First-principles data

Task: estimate the HSEsol result for tantalum tetrachloride (C2/m).
Answer: cell volume per atom 27 A^3/atom
When it is measured, the volume is 24.57 Å³/atom (diffraction).